DFT-r2SCAN run on Li3Y2Ni2Sb3 (space group Imm2), no spin finished: mass density = 5.80 g/cm^3, cohesive energy = 3.74 eV per atom, density of states at the Fermi energy = 0.02 per eV per atom
DFT-r2SCAN run on Y2AgAu (space group Fm-3m) finished: volume = 23.3 Å3/atom
DFT-r2SCAN run on Co8H (space group P-3m1) finished: net magnetic moment μ = 1.55 Bohr magnetons per atom
DFT-r2SCAN run on Ti3Fe9Si4 (space group R-3m) finished: ΔE_f = -0.42 eV per atom
DFT-r2SCAN run on Na3AsF6 (space group Aem2) finished: mass density = 3.02 g/cm^3, formation energy ΔE_cp relative to the most competing phases = 29 meV per atom, cohesive energy = 3.80 eV per atom
DFT-r2SCAN run on VPdAs (space group P4/nmm) finished: net magnetic moment μ = 0.67 Bohr magnetons per atom
DFT-r2SCAN run on GdNi4As2 (space group P42/mnm) finished: net magnetic moment μ = 0.00 Bohr magnetons per atom
DFT-PBE run on CsAlSeI2 (space group Pnma) finished: mass density = 3.61 g/cm^3, formation energy ΔE_cp relative to the most competing phases = 17 meV per atom, cohesive energy = 2.99 eV per atom
DFT-HSE06 run on SrN2 (space group I4/mmm) finished: calculated minimum direct band gap = 1.67 eV, mass density = 4.13 g/cm^3, formation energy ΔE_cp relative to the most competing phases = -121 meV per atom
HSE06+D3 run on PtBrCl (space group P21/c) finished: calculated E_gap = 2.74 eV
r2SCAN+rVV10 run on orthorhombic CsPbCl3 (space group Pnma) finished: mass density = 4.29 g/cm^3, formation energy ΔE_cp relative to the most competing phases = 10 meV per atom, cohesive energy = 3.39 eV per atom [expt.: density 4.24 g/cm³ (orthorhombic, 298 K)]
HSEsol run on CuB2PS6 (space group C2) finished: volume = 16.1 Å3/atom
DFT-r2SCAN run on WFe4NiAl4 (space group P4/nmm) (remark: the magnetic order is undecided) finished: net magnetic moment μ = 0.00 Bohr magnetons per atom
DFT-PBE run on YNiZn (space group Pnma) finished: bulk modulus B_0 = 87 GPa
DFT-r2SCAN run on ThFe2Ni3 (space group P6/mmm) finished: mass density = 9.92 g/cm^3, formation energy ΔE_cp relative to the most competing phases = 93 meV per atom, cohesive energy = 5.04 eV per atom, density of states at the Fermi energy = 0.72 per eV per atom
optB86b-vdW run on RbSbSe3 (space group C2/m) finished: mass density = 4.03 g/cm^3, formation energy ΔE_cp relative to the most competing phases = 128 meV per atom
G0W0@HSE06 run on AgNiF3 (space group R-3c), start: HSE06 finished: G₀W₀(HSE06) fundamental gap = 5.86 eV, minimum spin-conserving direct band gap (HSE06+G0W0) = 5.94 eV, exchange splitting of the conduction band minimum from G0W0 on top of HSE06 = 0.00 eV, energy separation between spin-up and spin-down valence band maxima from one-shot GW on HSE06 = 0.00 eV
DD-RSH-CAM with spin-orbit coupling run on AlSiSe3 (space group R-3) finished: calculated E_gap = 2.86 eV
DFT-r2SCAN run on CsMnCrBr6 (space group P63/mmc) finished: volume = 31.5 Å3/atom
r2SCAN+U fit to orders run on Mn2F5 (space group C2) finished: magnon bandwidth W from a fit to the energies of magnetic configurations = 72 meV, θ_CW (fit to energies of magnetic configurations) = 227 K, magnon speed from a fit to the energies of magnetic configurations = 4.1 km s⁻¹, T_N^MF (total-energy mapping) = 314 K [expt.: Mn2F5 (phase not stated): Curie-Weiss temperature -45 K (magnetic susceptibility)]
DFT-PBE run on KHgAs (space group P63/mmc) finished: calculated E_gap = 0.00 eV [expt.: band gap 0.14 eV (single crystal, thermal activation fit of resistivity)]
DFT-HSE06 run on RbLuInF7 (space group P63) finished: calculated E_gap = 7.64 eV
DFT-r2SCAN run on CaCd2Al2 (space group I4/mmm) finished: ΔE_f = -0.21 eV per atom
vdW-DF3-opt2 run on Rb2SnBr5Cl (space group I4mm) finished: calculated E_gap = 1.00 eV